HSE run on AlBaGe5N7O2 [P1, no. 1] finished: computed least direct gap = 4.39 eV
HSE run on MgTe5Zn4 [P3m1, no. 156] finished: computed least direct gap = 2.27 eV, computed band gap with spin-orbit coupling = 1.97 eV
r2SCAN+rVV10 run on alpha-BaO8P2Ti finished: computed least direct gap = 3.23 eV
HSE run on Zn3Al2Te6 [C2] finished: computed least direct gap = 2.32 eV
HSE run on BaFSe [Cmce, no. 64] finished: computed least direct gap = 2.63 eV
HSE run on Li4B2O5 [C2/c] finished: computed least direct gap = 6.91 eV
HSE run on BaMg2O3 [Cmc21, no. 36] finished: computed least direct gap = 5.18 eV
HSE run on AgCoF5 [C2/c] finished: computed least direct gap = 2.96 eV, density = 4.30 g/cm³, energy above competing phases = -8 meV/atom
HSE run on H7Mg2Rb3 [I4/mmm, no. 139] finished: computed least direct gap = 4.69 eV
HSE run on MgSnP2 [I-42d] finished: computed least direct gap = 2.10 eV
r2SCANh run on FeK3O3 [C2/m, no. 12] finished: computed least direct gap = 3.28 eV, density = 2.96 g/cm³, energy above competing phases = 10 meV/atom
HSE run on RbSc2F7 [Cmmm] finished: computed least direct gap = 8.32 eV, computed band gap with spin-orbit coupling = 8.28 eV
r2SCAN+U run on AlCrF6 [Fm-3m, no. 225] finished: computed least direct gap = 3.66 eV
HSE run on Rb2Se2O5 [P1] finished: computed least direct gap = 4.97 eV, computed band gap with spin-orbit coupling = 4.88 eV
HSE run on K2O9Ti4 [C2/m, no. 12] finished: computed least direct gap = 4.98 eV, density = 3.43 g/cm³, energy above competing phases = -1 meV/atom; vs lab value: band gap = 3.54 eV (optical absorption edge)
r²SCAN run on ErNiO3 [Pnma] (remark: 4f levels left out) finished: computed least direct gap = 0.37 eV